[MACE-MPA-0 (machine-learned potential)] LiBiZrTiO6 (Cm, monoclinic): bulk modulus = 50 GPa
[MACE-MPA-0 (machine-learned potential)] Sr2PbNbO6 (P4/mmm): elastic constant C44 = 37.65 GPa
[r²SCAN] 8H-silicon carbide (P6_3mc, hexagonal): energy of formation = -0.36 eV/atom; vs experiment: SiC (β, cubic, F-43m): formation enthalpy -65.3 kJ/mol, or -0.338 eV/atom (298 K)
[r²SCAN+rVV10] YGa2AlN4 (P2/m): bulk modulus = 189 GPa
[PBE] rock salt vanadium mononitride (Fm-3m, cubic): density of states within about 0.2 eV of the Fermi level = 0.868 states/eV per atom, mean Fermi velocity = 4.284 10⁵ m/s, shear modulus (Hill average) = 159.1 GPa, Young's modulus (Hill average) = 408.9 GPa, elastic constant C11 = 621.8 GPa, elastic constant C12 = 165.2 GPa; vs experiment: shear modulus 159 GPa (isotropic average), Young's modulus 357 GPa (NaCl type); VN (Fm-3m): C11 533 GPa (film, line-focus acoustic microscopy); VN (cubic, Fm-3m): C12 121 GPa (epitaxial single-crystal film on MgO(001), 1.2 um thick, SAW velocity directional variation)
[PBE] Ca4Ni3C5 (C2/m): energy of formation = -0.19 eV/atom
[WC] LiCaGa (P-6m2, hexagonal): density of states within about 0.2 eV of the Fermi level = 0.830 states/eV per atom
[PET-OMat-S (machine-learned potential)] Cr2MoO9 (P4/mmm, tetragonal): lowest optical phonon at the zone centre (negative if imaginary) = -286.5 cm⁻¹
[HSEsol] gallium(II) selenide (GaSe), two-dimensional (2D) nanosheet, +0.8% uniaxial strain along a shortest lattice vector: calculated band gap = 2.94 eV
[GFN1-xTB (tight binding)] MoSe2, sheet, +2% biaxial strain in its plane: calculated band gap = 1.02 eV
[PBEsol] pyrite-type iridium dioxide, +1% biaxial strain in the (111) plane: volume = 9.7 Å³/atom; vs experiment: unstrained IrO2 (P42/mnm): volume 10.68 Å³/atom (diffraction)
[SevenNet-l3i5 (machine-learned potential)] tetrataenite (NiFe), +1.5% biaxial strain in the (100) plane: energy relative to the unstrained cell = 5.721 meV/atom, mean in-plane stress, positive in tension = 5.432 GPa
[PBEsol] K6S2HCl (C2, monoclinic): mean electron mass = 0.67 m_e
[PET-OMat-S (machine-learned potential)] B1 lead(II) sulfide, +1.5% biaxial strain in the (001) plane, other dimensions held: energy relative to the unstrained cell = 4.723 meV/atom, mean in-plane stress, positive in tension = 1.795 GPa
[r²SCAN] Pb8Se7Te (C2/m, monoclinic), +2% biaxial strain in the (100) plane: energy relative to the unstrained cell = 5.163 meV/atom, mean in-plane stress, positive in tension = 1.371 GPa
[revPBE] Li3In (Fm-3m, cubic), +3% uniaxial strain along [110]: density of states within about 0.2 eV of the Fermi level = 0.404 states/eV per atom, mean Fermi velocity = 8.380 10⁵ m/s